First-principles data

## AuPd3Fe (C2/c), neutral Fe vacancy, 30-atom host supercell
DFT (r2SCAN) results
mean radial displacement of the defect's first coordination shell (positive outward): 0.002 angstrom
maximum displacement of a host atom from its unrelaxed position: 0.057 angstrom

## In3BAs2Sb2 (Cm), (010)-oriented surface, 10.5 Å thick film
hybrid DFT (HSE06) results
computed E_gap: 1.20 eV

## VInCsCl6 (P312), (11-20)-oriented surface, 13.0 Å thick film
DFT (r2SCAN) results
remark: not the ground state
average distance from each atom to its closest neighbor: 2.553 angstrom
slab thickness between the outermost nuclei: 12.82 angstrom
shortest nearest-neighbor distance: 2.332 angstrom

## PtSn4S10 (P-3m1), neutral Sn vacancy (site 1 of 2), 45-atom host supercell
rVV10 results
computed energy gap between occupied and unoccupied states: 0.000 eV

## Nb8C3N5 (Amm2), Cl substituting for C (site 2 of 3), 1 in 6
BEEF-vdW results
mean density of states in a window of roughly ±0.4 eV centred on E_F: 0.351 states/eV per atom

## Cu2Ni2Ru (R-3m), (0001)-oriented surface, 10.2 Å thick film
DFT (LDA) results
WF: 4.92 eV

## Pt2TiS3Se3 (Cm), neutral S vacancy (site 1 of 3), 27-atom host supercell
rVV10 results
computed energy gap between occupied and unoccupied states: 0.000 eV

## Ti2ZnO (Cmcm)
DFT (r2SCAN) results
cell parameter a: 2.911 angstrom
unit cell dimension b: 16.80 angstrom
unit-cell parameter c: 4.083 angstrom
crystallographic density D_x: 5.894 g/cc
average distance from each atom to its closest neighbor: 2.173 angstrom
shortest nearest-neighbor distance: 2.042 angstrom

## trigonal dilithium hexafluorozirconate, (10-10)-oriented surface, 12.9 Å thick film
r²SCAN+rVV10 results
valence band maximum below the vacuum level: 9.26 eV

## AuAgBa2As2 (P-6m2), (11-20)-oriented surface, 4.5 Å thick film
hybrid DFT (HSE06) results
computed E_gap: 1.22 eV

## SnPd2La2 (P4/mbm)
TM results
mean density of states in a window of roughly ±0.2 eV centred on E_F: 0.680 states/eV per atom

## ordered In0.4Al0.6P0.8Sb0.2 (R3m)
PET-MAD-S 1.6 (machine-learned potential) results
single-crystal elastic constant C44: 31.12 GPa
isotropic Poisson ratio (VRH): 0.280
Vickers hardness (empirical model): 5.152 GPa
aggregate compressional wave velocity V_P: 5.415 km/s
transverse elastic wave velocity in the polycrystal: 2.994 km/s
Debye temperature derived from elastic moduli: 343.0 K

## CoHgC4N4Se4 (P1), substitutional S on the N site, 1 out of 8
DFT (r2SCAN) results
net magnetic moment of the simulation cell (spin only): 5 Bohr magnetons
largest on-site spin moment: 2.477 Bohr magnetons

## ordered In0.75Al0.25P0.5As0.5 (Amm2), substitutional Ge on the As site, 1 out of 8
DFT-PBEsol results
substitution energy E_sub: 1.37 eV

## Pb2SrTe3 (P-3m1), (11-20)-oriented surface, 6.9 Å thick film
hybrid DFT (HSE06) results
valence band maximum below the vacuum level: 4.49 eV

## TaNb4Ge3 (C2/c)
MS1 results
mean density of states in a window of roughly ±0.4 eV centred on E_F: 0.529 states/eV per atom

## IrTiGe (Pnma), (001)-oriented surface, 14.7 Å thick film
SevenNet-l3i5 (machine-learned potential) results
surface energy: 1.49 J/m2

## VTi2Ge6 (C222)
DFT (r2SCAN) results
cell volume per atom: 15.3 Å^3/atom

## Al7Ga2W2, (010) film, approximately 12 Å thick, indexed in the ordered unit cell, with Cd on the outermost Ga sites
LDA (VWN) results
mean density of states in a window of roughly ±0.2 eV centred on E_F: 0.506 states/eV per atom

## Pd4Zr2HfAs4 (P1)
optB88-vdW results
mean density of states in a window of roughly ±0.4 eV centred on E_F: 0.243 states/eV per atom

## SnNi2U2 (P4/mbm), (100)-oriented surface, 13.3 Å thick film
MACE-MPA-0 (machine-learned potential) results
surface energy: 1.62 J/m2

## W3TaS2Se6 (Pmm2), substitutional Cl on the Se site (site 1 of 3), 1 out of 12
r²SCAN+rVV10 results
mean density of states in a window of roughly ±0.4 eV centred on E_F: 0.255 states/eV per atom

## AlHfSr2O6 (Fm-3m), substitutional Zr on the Sr site, 1 out of 8
MS-B86bl results
mean density of states in a window of roughly ±0.4 eV centred on E_F: 0.412 states/eV per atom

## Pd7Cu4Ga (P-3m1), (10-10) surface, 7.3 Å film
DFT (r2SCAN) results
surface energy: 1.60 J/m2

## ordered Al3Te2.5Se1.5 (Pm)
PET-OMat-S (machine-learned potential) results
remark: doubtful: it includes the strain energy of another functional's geometry
enthalpy of formation: -0.45 eV/atom

## HfZrN2O (I4mm)
DFT (r2SCAN) results
cell volume per atom: 17.5 Å^3/atom

## NbPtS2Te2, sheet
DFT-PBEsol results
remark: doubtful
WF: 4.48 eV

## double perovskite Ca2FeOsO6 (P21/c), (010) surface, 11.0 Å film
HISS results
remark: doubtful: the run may have ended in a false, metastable or unconverged electronic or spin state
total magnetic moment per atom: 0.60 Bohr magnetons per atom

## Mg4CsP2As (P4/mmm), substitutional Si on the As site, 1 out of 4
hybrid DFT (HSE06) results
computed largest E_g near the Fermi energy: 1.493 eV
computed energy gap between occupied and unoccupied states: 0.000 eV
net magnetic moment of the simulation cell (spin only): 1 Bohr magnetons
largest on-site spin moment: 0.154 Bohr magnetons

## Ag2Cr2O7 (P-1), Mg substituting for Ag (5-fold site), 1 in 8
DFT (r2SCAN) results
remark: doubtful
substitution energy E_sub: -4.45 eV

## barium titanium selenide (P3m1), (11-20)-oriented surface, 6.8 Å thick film
hybrid DFT (HSE06) results
computed lowest direct band-gap energy E_dir: 2.072 eV
lab value: bulk BaTiSe3 (P31c): band gap 0.2 eV (lowest absorption edge in polarised infrared transmission)

## W2AgYO8 (C2/m), neutral W vacancy (4-fold site), 24-atom supercell, elemental reference states
optPBE-vdW results
remark: doubtful: it includes the strain energy of another functional's geometry
defect formation enthalpy ΔH_f: 15.96 eV